First-principles data

When scheelite-type calcium selenate is calculated with DFT-PBE, the average volume per atom is 13.0 Å^3/atom.
In experiments on YAlO3 (P63/mmc), the volume is 12.34 Å³/atom (diffraction). We ran DFT-PBE on hexagonal YAlO3 (P63/mmc) and found that its average volume per atom is 12.0 Å^3/atom.